Q: What does PBEsol give for a scandium atom occupying an yttrium lattice site in Y2NiAs2 in P6_3/mmc, no. 194 (1-in-12 replacement)?
A: The length of lattice vector a is 4.050 Å, the unit-cell edge length c is 13.88 Å, the mean distance between the dopant and its 9 nearest neighbours is 2.821 Å and the atomic volume change ΔΩ/Ω0 is -1.433 %.

Q: What does r²SCAN give for SrTiPt2Al in I-4m2, no. 119?
A: The length of lattice vector a is 4.202 Å and the unit-cell edge length c is 11.47 Å.

Q: What does HSE06 give for CaSeO4 in Cmce, no. 64?
A: The length of lattice vector a is 7.231 Å, the cell length b is 14.50 Å and the unit-cell edge length c is 6.415 Å.
Measurements on it find a = 7.192, b = 14.404, c = 6.398 Å (single crystal, single-crystal X-ray diffraction, on the paper's own axes).

Q: What does PBEsol give for tetrataenite (NiFe)?
A: The length of lattice vector a is 2.473 Å and the unit-cell edge length c is 3.523 Å.
Experimentally, it has a = 2.533, c = 3.582 Å (tetrataenite, tetraauricupride type, primitive tetragonal cell, Z=1).

Task: estimate the r²SCAN result for a gallium atom occupying a silicon lattice site in Ag2ZnSiO4 in I-4, no. 82 (1-in-4 replacement).
Answer: length of lattice vector a 5.009 Å, unit-cell edge length c 8.364 Å, mean distance between the dopant and its 4 nearest neighbours 1.840 Å and atomic volume change ΔΩ/Ω0 1.336 %

Q: What does PBEsol give for a chlorine atom occupying a fluorine lattice site (site 2 of 5) in Ag3HfF7 in Cm, no. 8 (3.57% Cl-doped)?
A: The length of lattice vector a is 7.518 Å, the cell length b is 7.948 Å, the unit-cell edge length c is 6.310 Å, the mean shortest interatomic distance from the doping site is 2.424 Å and the atomic volume change ΔΩ/Ω0 is 2.541 %.

Q: What does r²SCAN give for V substituting for Ta in double perovskite Sr2AlTaO6 in Fm-3m (1 in 4)?
A: The length of lattice vector a is 7.749 Å, the mean distance between the dopant and its 6 nearest neighbours is 1.899 Å and the atomic volume change ΔΩ/Ω0 is -1.724 %.

Q: What does HSE06 give for a tellurium atom occupying a selenium lattice site in a sheet of Mg2SeI2 (1-in-7 replacement)?
A: The length of lattice vector a is 4.046 Å, the thickness excluding van der Waals radii is 6.561 Å, the mean distance between the dopant and its 6 nearest neighbours is 2.913 Å and the ΔA_atom/A_atom is 1.136 %.

Task: estimate the HSE06 result for PoGa2Se4 in I4/m, no. 87.
Answer: length of lattice vector a 7.796 Å, unit-cell edge length c 6.440 Å, calculated density 5.638 g/cm3, avg. NN distance rNN 2.495 Å and shortest interatomic contact 2.431 Å

Task: estimate the r²SCAN result for In substituting for Cd in Ba2CdH6 in I4/mmm (1 in 5).
Answer: length of lattice vector a 4.226 Å, unit-cell edge length c 15.10 Å, mean distance between the dopant and its 6 nearest neighbours 2.013 Å and atomic volume change ΔΩ/Ω0 0.788 %

Task: estimate the r²SCAN result for Ni substituting for Pt in Ba2PtZn3Ga4 in P-4m2 (1 in 4).
Answer: length of lattice vector a 4.487 Å, unit-cell edge length c 10.75 Å, mean distance between the dopant and its 4 nearest neighbours 2.479 Å and atomic volume change ΔΩ/Ω0 -0.583 %

Q: What does r²SCAN give for Co3PtAl4 in P4/mmm, no. 123?
A: The length of lattice vector a is 3.976 Å and the unit-cell edge length c is 6.115 Å.